* AlScN₂ in P4/mmm, no. 123: GGA-PBEsol (remark: without LO-TO splitting) ω_max(Γ) 630 cm⁻¹
* CdSiO₃ in Cm, no. 8: DFT-LDA calculated VBM–CBM gap 0.80 eV [experiment: CdSiO3 (P21/c): band gap 5.1 eV (powder, 10 K, synchrotron UV-VUV luminescence excitation edge)]
* In in P6/mmm: GGA-PBE theoretical density 6.795 g/cm^3, mean nearest-neighbor separation 3.101 angstrom, unit cell dimension a 3.232 angstrom, unit-cell parameter c 3.101 angstrom, ⟨d⟩ from the In site to its 6 NNs 3.189 angstrom [experiment: In (face-centred tetragonal, I4/mmm): density 7.29 g/cm³ (293 K, X-ray diffraction)]
* Zn₂BeMgS₄ in R3m, no. 160: PET-MAD-S 1.6 (machine-learned potential) GH 32.51 GPa, aggregate Young's modulus Y (VRH) 84.83 GPa, elastic constant C11 120.7 GPa, elastic constant C12 49.26 GPa, elastic constant C13 41.01 GPa, elastic constant C33 148.7 GPa
* TaNbCr4 in F-43m, +2% biaxial strain in the (001) plane, other dimensions held: SevenNet-l3i5 (machine-learned potential) E_strained − E_unstrained 15.91 meV/atom, direction-averaged in-plane stress σip (positive for tension) 8.722 GPa
* GaAgSeTe in P4mm, no. 99, lattice fixed to that of NaGaSeTe: r2SCAN meta-GGA electronic DOS in a window of about ±0.2 eV centered on the Fermi energy 0.351 states/eV per atom, Fermi-surface average of vF 7.310 10⁵ m/s
* Cr₂Ca₂O₅ in Pbam, no. 55: MACE-MPA-0 (machine-learned potential) (remark: not the ground state) V/N 12.1 Å3/atom
* TaBiBa₂O₆ in Pmm2, no. 25, biaxial ε∥ = +1.5%, (100) plane: GGA-PBE (remark: without LO-TO splitting) ω_max(Γ) 745 cm⁻¹
* AlGaAg₂O₄ in C2/m, no. 12, at 20 gigapascals: PBE+D3(BJ) effective mass of electrons 0.29 m0
* SrO in Fm-3m, on the lattice of BaO: GGA-PBE mean nearest-neighbor separation 2.807 angstrom, ⟨d⟩ from the Sr site to its 6 NNs 2.807 angstrom
* Ru₂TaTi in P4/mmm, no. 123, biaxial ε∥ = -0.5%, (001) plane: GGA-PBE Fermi-surface average of vF 3.358 10⁵ m/s
* Ni₃Ho₂Ge₅ in Ibam, no. 72: GGA-PBE enthalpy of formation -0.62 eV per atom